First-principles data

YCrF6 (space group R-3, no. 148), -3% equibiaxial strain in (0001) by PBE0 -> largest single-site spin moment (m_max) 2.576 μB, ΔE vs. the undeformed cell 2.309 meV atom⁻¹, direction-averaged in-plane stress σip (positive for tension) -0.568 GPa
Ba2CuAuO4 (space group P4/mmm, no. 123), (100) in-plane biaxial strain of -3%, no out-of-plane cell relaxation by GGA-PBEsol -> largest single-site spin moment (m_max) 0.000 μB, ΔE vs. the undeformed cell 17.73 meV atom⁻¹, direction-averaged in-plane stress σip (positive for tension) -6.181 GPa
CuMg2As2O8 (space group P-1, no. 2) by HSE -> largest single-site spin moment (m_max) 0.747 μB
BaMnWO6 (space group P312, no. 149), under uniaxial strain of -1% in the [11-20] direction by HSEsol -> largest single-site spin moment (m_max) 2.935 μB
Na2CoSnO4 (space group P2/m, no. 10) by SOGGA -> largest single-site spin moment (m_max) 2.559 μB
Cs2MoBr5 (space group P4/mmm, no. 123) by GGA-PBEsol (remark: not the ground state; doubtful: two programs disagree under PBEsol) -> largest single-site spin moment (m_max) 2.239 μB
MnS2 (space group R-3m, no. 166), (0001) in-plane biaxial strain of +3.6%, no out-of-plane cell relaxation by optB88-vdW -> largest single-site spin moment (m_max) 2.974 μB [lab value: unstrained MnS2 (pyrite, Pa-3): ordered moment 5 μB (for Mn)]
VSnS2Se2 (space group P-3m1, no. 164), -1% equibiaxial strain in (0001) by HSEsol -> largest single-site spin moment (m_max) 1.406 μB
orthorhombic CuGeO3, +0.5% equibiaxial strain in (001) by PBEsol+SOC (remark: not the ground state) -> largest single-site spin moment (m_max) 0.613 μB, largest orbital moment magnitude on any atom 0.058 μB
CoC2N2S2 (space group C2/m, no. 12), pressure: 0.5 GPa by r2SCAN+rVV10 -> largest single-site spin moment (m_max) 2.471 μB [lab value: CoC2N2S2 (C2/m) at ambient pressure: ordered moment 3.018 μB (for Co, 1.5 K, powder neutron diffraction)]
CuSnF6 (space group P-1, no. 2), under uniaxial strain of -4.5% in the [010] direction by GGA-PBEsol -> largest single-site spin moment (m_max) 0.751 μB, ΔE vs. the undeformed cell 2.136 meV atom⁻¹, uniaxial normal stress (compression negative) -1.159 GPa
GdTaO4 (space group P2/c, no. 13), +2% equibiaxial strain in (001) by rev-vdW-DF2+U -> largest single-site spin moment (m_max) 6.844 μB
Sr2LuFeO6 (space group Fm-3m, no. 225) by r²SCAN (remark: not the ground state) -> largest single-site spin moment (m_max) 2.485 μB
Ba2ErBiO6 (space group Fm-3m) by sX-LDA (remark: doubtful: the run may have ended in a false, metastable or unconverged electronic or spin state) -> largest single-site spin moment (m_max) 3.651 μB
GdHAt2 (space group P6_3/mmc, no. 194), constrained to the LuHAt2 lattice by MGGAC -> largest single-site spin moment (m_max) 6.836 μB
CeZrPd2Sb2 (space group C2/m, no. 12), +3% strain along the [11-20] axis, no transverse cell relaxation by r²SCAN -> largest single-site spin moment (m_max) 0.999 μB